We ran GGA-PBE on LiSbCr4O8 [#44] and found that its largest local spin magnetic moment μ_spin is 2.693 μ_B.
We ran GFN1-xTB (tight binding) on Ge3Si [#12] (-1% biaxial strain in the (001) plane) and found that its strain energy per atom is 1.868 meV per atom and its direction-averaged in-plane stress σ_ip (positive for tension) is -1.292 GPa.
When IrCo5 [#65] (-2% uniaxial strain along [100]) is calculated with GGA-PBEsol, the atomic volume is 11.0 A^3/atom.
We ran PET-OMat-S (machine-learned potential) on AlCo6InN2 [#123] and found that its bulk elastic modulus is 189 GPa.
We ran GGA-PBEsol on Ga3AlSe6 [#146] (remark: without LO-TO splitting) and found that its top zone-centre optical mode is 284 1/cm.
We ran LAK on CoNi2Si6 [#139] and found that its density of electronic states g(E) within roughly 0.2 eV on either side of the Fermi level is 0.124 states/eV per atom.
We ran DFT-LDA on BN (boron nitride) [#187] (remark: doubtful) and found that its harmonic average of the effective mass of holes over crystal directions is 0.879 m_0.
We ran vdW-DF-cx on Nb2C (diniobium carbide) [#62] (+0.8% uniaxial strain along [010]) and found that its density of electronic states g(E) within roughly 0.4 eV on either side of the Fermi level is 0.474 states/eV per atom, its strain energy per atom is 1.112 meV per atom and its σ (uniaxial, tension positive) is 2.861 GPa.
We ran GGA-PBEsol on Cu2GeTe3 (copper germanium telluride) [#44] (-1% biaxial strain in the (100) plane) and found that its calculated electronic band gap is 0.00 eV.
We ran GGA-PBE on AlPb2TaO6 [#25] and found that its harmonic average of the effective mass of holes over crystal directions is 0.472 m_0.
We ran r²SCAN+rVV10 on W3SnS6Se2 [Pm] (remark: doubtful: it includes the strain energy of another functional's geometry) and found that its E_form is -0.55 eV atom⁻¹.
We ran Tersoff (force field) on Ge3Si13 [#8] (-2% uniaxial strain along [100]) and found that its strain energy per atom is 4.215 meV per atom and its σ (uniaxial, tension positive) is -3.298 GPa.
In experiments on Al (Fm-3m), the volume is 16.60 Å³/atom (diffraction). When fcc aluminum is calculated with r²SCAN+D4, the atomic volume is 15.7 A^3/atom.
When HfZr2N3 [#187] (+0.5% biaxial strain in the (0001) plane) is calculated with GGA-PBEsol, the density of electronic states g(E) within roughly 0.4 eV on either side of the Fermi level is 0.248 states/eV per atom, the strain energy per atom is 0.964 meV per atom and the direction-averaged in-plane stress σ_ip (positive for tension) is 3.034 GPa.
We ran WC on In2ScAlN4 [Cm] (-1% uniaxial strain along [100]) and found that its calculated electronic band gap is 1.35 eV.
When Ag (Fm-3m) is measured, the volume is 17.06 Å³/atom (diffraction). When face-centered cubic silver is calculated with GGA-PBEsol, the atomic volume is 16.6 A^3/atom.
Experiment gives PtSe2 (P-3m1) a volume of 20.18 Å³/atom (diffraction). When 1T-PtSe2 [P-3m1] is calculated with DFT-LDA, the atomic volume is 19.2 A^3/atom.
When ScGa2AlO6 [#8] (at 5 GPa) is calculated with GLLB-SC, the electron effective mass is 0.39 m_0.
We ran GGA-PBEsol on Al2PAs [#156] and found that its lowest Γ-point phonon frequency excluding acoustic modes (imaginary reported as negative) is 82.63 1/cm and its mean high-frequency relative permittivity is 8.956.
When Sc2Al3B3N8 [#6] (at 8 GPa) is calculated with mBJ, the harmonic average of the effective mass of holes over crystal directions is 1.398 m_0.
When La2Ni2ZnB2 [#15] is calculated with GGA-PBE, the a is 16.43 Å, the cell length b is 5.919 Å, the c lattice constant is 10.25 Å and the cell angle beta (conventional cell) is 115.2 °.
As measured, GaP (F-43m) has a volume of 20.24 Å³/atom (diffraction). We ran WC on zinc-blende GaP [F-43m] and found that its atomic volume is 20.2 A^3/atom.
We ran Stillinger-Weber (force field) on CdHgSe2 [#156] and found that its atomic volume is 27.9 A^3/atom.
We ran SCAN on Cd3SSe2 [#8] (-1.5% uniaxial strain along [001]) and found that its calculated smallest direct gap is 1.107 eV.